{"formula": "monoclinic Cs2Pb2IBr5", "sg": "#8", "xc": "PBEsol", "volume [Å³/atom]": 38.6}
{"formula": "HfNb3CN2", "sg": "Imm2", "xc": "PBEsol", "volume [Å³/atom]": 12.3}
{"formula": "tetragonal HfNi2Si2", "sg": "#129", "xc": "r2SCAN", "volume [Å³/atom]": 13.3}
{"formula": "TiAg2Cu3Al4", "sg": "Cm", "xc": "r2SCAN", "volume [Å³/atom]": 15.1}
{"formula": "cubic Mo12NiPtGa2", "sg": "#202", "xc": "r2SCAN", "volume [Å³/atom]": 15.0}
{"formula": "orthorhombic Cs2Au2I5Br", "sg": "#42", "xc": "r2SCAN", "volume [Å³/atom]": 41.4}
{"formula": "tetragonal potassium metatantalate", "sg": "#99", "xc": "PBEsol", "volume [Å³/atom]": 12.7, "experimental value": "KTaO3 (Pm-3m): volume 12.69 Å³/atom (298 K, diffraction)"}
{"formula": "monoclinic TiSbSe4", "sg": "#12", "xc": "LDA", "volume [Å³/atom]": 22.8}